With DFT (PBEsol), we obtain for the (11-20) facet of trigonal Ga2AlN3 in P3m1 (7.9 Å thin film) an ionization potential of 5.7 eV. With r2SCAN meta-GGA, we obtain for the (010) facet of monoclinic ZrO2 (10.4 Å thin film) an ionization potential of 3.7 eV. With DFT (PBEsol), we obtain for the (110) facet of rock-salt RbH in Fm-3m (10.5 Å thin film) an ionization potential of 3.1 eV. With DFT (PBE), we obtain for the (100) facet of tetragonal Zn5S4Te in I-4m2 (5.9 Å thin film) an ionization potential of 5.0 eV. Calculations on the (001) facet of B1 BaO (8.4 Å thin film) with r²SCAN+D3(BJ) yield an ionization potential of 3.2 eV. Experimentally, BaO (Fm-3m) has an ionisation energy of 5 eV (photoemission threshold). Calculations on the (11-20) facet of rhombohedral Al2CS in R3m (6.9 Å thin film) with HSE06@PBE yield an ionization potential of 5.4 eV. Calculations on the (100) facet of tetragonal KAlF4 in I-4m2 (11.0 Å thin film) with DFT (PBEsol) yield an ionization potential of 8.8 eV. With DFT-LDA, we obtain for the (110) facet of chalcopyrite CuInSe2 (8.3 Å thin film) an ionization potential of 5.1 eV. In the lab, CuInSe2 (I-42d) shows an ionisation energy of 5.65 eV (single crystal, (011) face, photoelectron spectroscopy). With HSE06@PBE, we obtain for the (11-20) surface of K2ClBr in R-3m (6.8 Å film) an ionization potential of 6.4 eV. With PW91, we obtain for the (100) facet of tetragonal AlB2N3 in I-4m2 (5.4 Å thin film) an ionization potential of 5.6 eV. With DFT (PBEsol), we obtain for the (11-20) facet of rhombohedral AgHF2 in R-3m (5.6 Å thin film) an ionization potential of 5.9 eV. Calculations on a nanosheet of monoclinic Bi2Sb2STeSe4 in Pm (2 ML) with PBE+D3(BJ) (remark: doubtful) yield an ionization potential of 5.6 eV.